{"compound": "IrRhPt4Al8", "space_group": "P2/m", "method": "HSE", "volume per atom [Å3/atom]": 15.0}
{"compound": "Zn2GeO4", "space_group": "I-42d", "measured": "Zn2GeO4 (R-3): volume 13.41 Å³/atom (diffraction)", "method": "GGA-PBEsol", "volume per atom [Å3/atom]": 12.1}